Computed values

Compound & Symmetry & Case & Functional & Remark & Result & lab value \\
\hline
cubic SrTiO3 & Pm-3m & - & PBEsol & - & theoretical widest gap near the Fermi level 1.847 eV; theoretical gap between filled and empty levels 1.847 eV & band gap 3.2 eV (298 K) \\
Be1 Li1 Sb1 & Cmc21, #36 & point defect Hg_Li, on 1 of 8 sublattice sites & r2SCAN & - & theoretical widest gap near the Fermi level 0.659 eV; theoretical gap between filled and empty levels 0.000 eV & - \\
ordered In0.125Al0.875P & Cm, #8 & point defect As_P (site 4 of 8), on 1 of 24 sublattice sites & TASK & - & theoretical widest gap near the Fermi level 1.850 eV; theoretical gap between filled and empty levels 1.850 eV & - \\
Ba2 O6 Sn1 Ti1 & Fm-3m, #225 & point defect Sc_Ti, on 1 of 4 sublattice sites & PBEsol & - & theoretical widest gap near the Fermi level 2.929 eV; theoretical gap between filled and empty levels 0.000 eV & - \\
pyrochlore indium germanate & - & point defect Ni_In, on 1 of 8 sublattice sites & HSE06 & - & theoretical widest gap near the Fermi level 1.222 eV; theoretical gap between filled and empty levels 1.076 eV; net spin moment of the cell 3 μB; largest spin moment on one atom 2.067 μB & undoped In2Ge2O7 (C2/m): band gap 4.43 eV \\
Cs2CaF4 & I4/mmm & - & HSE06 & - & theoretical widest gap near the Fermi level 8.191 eV; theoretical gap between filled and empty levels 8.191 eV & - \\
zinc metastannate & R32, #155 & point defect Ge_Sn, 25% Ge-doped & rMGGAC & - & theoretical widest gap near the Fermi level 2.263 eV; theoretical gap between filled and empty levels 2.263 eV & undoped ZnSnO3 (R-3): optical gap 3.7 eV (at an unstated temperature, by optical absorption) \\
double perovskite NaLa2RuO6 & - & - & r2SCAN+rVV10 & not the ground state & theoretical widest gap near the Fermi level 1.141 eV; theoretical gap between filled and empty levels 1.141 eV & - \\
Li4NpO5 & I4/m & - & PBEsol+U & doubtful & theoretical widest gap near the Fermi level 2.618 eV & - \\
O3 Sr2 Zn1 & C2/c, #15 & point defect Al_Zn, on 1 of 4 sublattice sites & r2SCAN+D3(BJ) & - & theoretical widest gap near the Fermi level 2.718 eV; theoretical gap between filled and empty levels 0.000 eV & - \\
Cl1 Cs1 F2 & Pnnm, #58 & - & r2SCAN+D3(BJ) & - & theoretical widest gap near the Fermi level 4.312 eV; theoretical gap between filled and empty levels 4.312 eV & - \\
Br6 Ca1 Cs1 In1 & P312, #149 & point defect Rb_Cs, on 1 of 6 sublattice sites & HSE06 & - & theoretical widest gap near the Fermi level 4.090 eV; theoretical gap between filled and empty levels 4.090 eV & - \\
B1 indium nitride & - & point defect Fe_In, on 1 of 16 sublattice sites & GW (G₀W₀@r2SCAN) & - & theoretical widest gap near the Fermi level 0.438 eV; theoretical gap between filled and empty levels 0.438 eV & InN (phase not stated): band gap 0.7 eV (298 K, low doping, approximate) \\
rutile tin dioxide & P42/mnm, #136 & point defect Ru_Sn, on 1 of 8 sublattice sites & HSE06 & - & theoretical widest gap near the Fermi level 2.438 eV; theoretical gap between filled and empty levels 2.438 eV; net spin moment of the cell 2 μB; largest spin moment on one atom 1.596 μB & SnO2 (P42/mnm): band gap 3.6 eV (n-type) \\
theta-alumina & - & - & HSE06 & - & theoretical widest gap near the Fermi level 6.568 eV; theoretical gap between filled and empty levels 6.568 eV & band gap 7.4 eV (θ) \\
silica & Cmc21, #36 & - & r2SCANh & - & theoretical widest gap near the Fermi level 7.141 eV; theoretical gap between filled and empty levels 7.141 eV & SiO2 (amorphous): band gap 8.9 eV (approximate) \\
Mg1 Se2 Te1 Zn2 & P3m1, #156 & neutral point defect Va_Se (site 2 of 4), 48-atom simulation cell & HSE06 & - & theoretical widest gap near the Fermi level 1.522 eV; theoretical gap between filled and empty levels 1.522 eV & - \\
scheelite-type calcium molybdate & - & point defect Cu_Ca, on 1 of 4 sublattice sites & CAM-B3LYP & doubtful & theoretical widest gap near the Fermi level 6.484 eV & undoped CaMoO4 (tetragonal scheelite, I41/a): band gap 4.5 eV (single crystal, optical absorption) \\
F4 H5 In1 N1 O1 & P-1, #2 & neutral point defect Va_F (site 3 of 4), 24-atom simulation cell & LDA & - & theoretical widest gap near the Fermi level 3.589 eV; theoretical gap between filled and empty levels 0.000 eV & - \\
La2 O6 V1 Zn1 & R-3, #148 & neutral vanadium-on-La antisite, 30-atom simulation cell & HSE06 & doubtful & theoretical widest gap near the Fermi level 2.356 eV & - \\
Mg2Zn3SSe4 & Imm2 & Cu substituting for Mg (next to 4 Se), 1 in 10 & HSE06 & - & theoretical widest gap near the Fermi level 1.724 eV; theoretical gap between filled and empty levels 0.996 eV; net spin moment of the cell 1 μB; largest spin moment on one atom 0.464 μB & - \\
Bi1 Se3 Si1 & R-3, #148 & point defect In_Si, on 1 of 6 sublattice sites & HISS & - & theoretical widest gap near the Fermi level 0.722 eV; theoretical gap between filled and empty levels 0.000 eV; largest spin moment on one atom 0.112 μB & - \\
HfGe3O8 & P2/m & Ag substituting for Ge (site 2 of 2), 1 in 12 & HSE06 & - & theoretical widest gap near the Fermi level 1.642 eV; theoretical gap between filled and empty levels 1.642 eV; net spin moment of the cell 1 μB; largest spin moment on one atom 0.366 μB & - \\
ilmenite-type nickel titanate & - & - & HSE06 & not the ground state & theoretical widest gap near the Fermi level 4.070 eV; theoretical gap between filled and empty levels 4.070 eV; largest spin moment on one atom 1.740 μB & ordered moment 2.3 μB (for Ni, neutron diffraction) \\
ordered WS0.5SeTe0.5 & P3m1, #156 & neutral point defect Va_Se (site 1 of 2), 24-atom simulation cell & HSE06+D3(BJ) & - & theoretical widest gap near the Fermi level 0.771 eV; theoretical gap between filled and empty levels 0.771 eV & - \\
orthorhombic Rb$_2$ZnPo$_2$ & Ibam, orthorhombic & boron substituting for zinc, 1-in-6 replacement & DD-r2SCANH & - & theoretical widest gap near the Fermi level 1.548 eV; theoretical gap between filled and empty levels 0.672 eV; net spin moment of the cell 1 μB; largest spin moment on one atom 0.225 μB & - \\
mullite-type Bi2Al4O9 & - & point defect Zr_Bi, on 1 of 4 sublattice sites & r2SCAN & - & theoretical widest gap near the Fermi level 2.938 eV; theoretical gap between filled and empty levels 0.051 eV & - \\
calcium magnesium nitride & P-3m1, #164 & point defect Bi_N, on 1 of 12 sublattice sites & N12 & - & theoretical widest gap near the Fermi level 0.730 eV; theoretical gap between filled and empty levels 0.730 eV & undoped CaMg2N2 (trigonal P-3m1): band gap 3.2 eV (powder, 300 K, diffuse reflectance) \\
BaYSe2F & P4/mmm & La substituting for Y, 1 in 8 & DD-RSH-CAM & - & theoretical widest gap near the Fermi level 2.932 eV; theoretical gap between filled and empty levels 2.932 eV & - \\
ordered In0.25Al0.75As0.25Sb0.75 & Pm, #6 & neutral point defect Va_Sb (next to 2 Al and 2 In), 32-atom simulation cell & LDA & - & theoretical widest gap near the Fermi level 0.248 eV; theoretical gap between filled and empty levels 0.000 eV & - \\
Ni1 O4 V1 & Imma, #74 & point defect Mo_V, on 1 of 6 sublattice sites & HSE06 & - & theoretical widest gap near the Fermi level 0.668 eV; theoretical gap between filled and empty levels 0.000 eV; net spin moment of the cell 7 μB; largest spin moment on one atom 1.423 μB & - \\
O6 Pb1 Sr1 Te1 & P312, #149 & neutral point defect Te_i, 27-atom simulation cell & evGW0@r2SCAN & - & theoretical widest gap near the Fermi level 3.423 eV; theoretical gap between filled and empty levels 3.423 eV & - \\